{"compound": "Sr2Au", "space_group": "Fm-3m", "system": "cell parameters taken from Ba2Au", "method": "HSE06", "computed band gap [eV]": 0.0}
{"compound": "Mg2NiN2", "space_group": "C2/m", "method": "LDA", "computed band gap [eV]": 0.0}
{"compound": "SnSe2O6", "space_group": "P21/c", "system": "(100)-plane biaxial strain: +1.2%", "method": "r2SCANh", "computed band gap [eV]": 4.8}
{"compound": "Pt4ZnCuAl2", "space_group": "Cmmm", "method": "vdW-DF-cx", "computed band gap [eV]": 0.0}
{"compound": "InAl2P3", "space_group": "I-4m2", "system": "(001)-plane biaxial strain: +2%", "method": "HSE06", "computed band gap [eV]": 2.3}
{"compound": "CsCl-type ZrCo", "method": "HSEsol", "remark": "not the ground state", "computed band gap [eV]": 0.0}
{"compound": "V6RhGa", "space_group": "Pm-3", "method": "PBEsol", "computed band gap [eV]": 0.0}
{"compound": "SrZn2N2", "space_group": "P-3m1", "experiment": "band gap = 1.6 eV (powder)", "method": "SOGGA11-X", "computed band gap [eV]": 3.4}
{"compound": "PtS2", "space_group": "R-3m", "experiment": "PtS2 (P-3m1): band gap = 0.95 eV (layer-type structure)", "method": "evGW0@r2SCAN", "computed band gap [eV]": 1.3}
{"compound": "Mg3Al", "space_group": "Fmmm", "method": "LDA", "computed band gap [eV]": 0.0}
{"compound": "MgBeSi2P4", "space_group": "I-4", "method": "HSE06", "computed band gap [eV]": 2.0}
{"compound": "WRu2Cu", "space_group": "Fm-3m", "method": "r2SCAN+SOC", "computed band gap [eV]": 0.0}
{"compound": "In3AlP3Sb", "space_group": "Pmm2", "system": "cell parameters taken from In3AlAs3Sb", "method": "HSE06", "computed band gap [eV]": 0.8}
{"compound": "SnSi6C7", "space_group": "I-4m2", "method": "r2SCAN", "computed band gap [eV]": 1.4}
{"compound": "InGeTe2", "space_group": "R-3m", "system": "(0001)-plane biaxial strain: +1.5%", "method": "HSE06", "computed band gap [eV]": 0.0}
{"compound": "AlB4N5", "space_group": "R3m", "system": "at 20 GPa", "method": "HSE06", "computed band gap [eV]": 4.1}
{"compound": "MgHgSe2", "space_group": "P21/m", "method": "evGW0@r2SCAN", "computed band gap [eV]": 1.6}
{"compound": "Li2MgZnN2", "space_group": "R3m", "method": "PBEsol", "computed band gap [eV]": 1.4}
{"compound": "Cu7In", "space_group": "Fm-3m", "method": "PBEsol", "computed band gap [eV]": 0.0}
{"compound": "GaAl4N5", "space_group": "I4/m", "system": "+1.5% axial strain along [001] at fixed cross-section", "method": "GW (G0W0@r2SCAN)", "computed band gap [eV]": 5.0}
{"compound": "BaBi2S4", "space_group": "R-3m", "method": "HSE06", "computed band gap [eV]": 1.7}
{"compound": "6H-SiC", "space_group": "P63mc", "experiment": "band gap = 3.02 eV (6-layer polytype, an indirect gap, less the exciton's binding energy, at 4.2 K, by photoluminescence)", "method": "GW (G0W0@r2SCAN)", "computed band gap [eV]": 3.1}
{"compound": "wurtzite AlN", "space_group": "P63mc", "system": "-0.5% [0001] uniaxial strain", "experiment": "unstrained AlN (P63mc): band gap = 6.19 eV (7 K)", "method": "PBEsol+D3(BJ)", "computed band gap [eV]": 4.2}
{"compound": "Ca2C3", "space_group": "C2/m", "method": "HISS", "computed band gap [eV]": 2.1}